Computed values

monoclinic CoNiGeSi in P2_1, (100) surface, 4.6 Å film | DFT (LDA) | calculated electronic band gap: 0.00 eV
orthorhombic Bi2Se3, (100) surface, 11.7 Å film | DFT-PBE | calculated electronic band gap: 1.01 eV; vs measured: bulk Bi2Se3 (tetradymite type, R-3m): band gap 0.28 eV
Hg2ZnS2Se in P3m1, (11-20) surface, 4.2 Å film | r2SCAN+D3(BJ)-ATM | calculated electronic band gap: 1.83 eV
cubic BN, (110) surface, 12.8 Å film | PBE0@PBE | calculated electronic band gap: 4.67 eV; vs measured: bulk BN (zincblende, F-43m): band gap 6.4 eV (300 K)
monoclinic MgGeO3 in C2/m, (001) surface, 11.9 Å film | HSE06@PBE | calculated electronic band gap: 4.19 eV; vs measured: bulk MgGeO3 (Pbca): optical gap 5.68 eV (polycrystal, 295 K, diffuse reflectance)
corundum-type In2O3, (0001) surface, 7.3 Å film | TPSS | calculated electronic band gap: 1.70 eV; vs measured: bulk In2O3 (corundum type, R-3c): band gap 3.0 eV (approximate)
cubic GeC2N4 in Pn-3m | HSE06@PBE | calculated electronic band gap: 5.66 eV
3R-MoSe2 in R3m, atomically thin sheet, 4 layers | rev-vdW-DF2 | calculated electronic band gap: 0.91 eV; vs measured: MoSe2 (R3m): optical gap 1.54 eV (nanostructure, 1 layer, photoluminescence)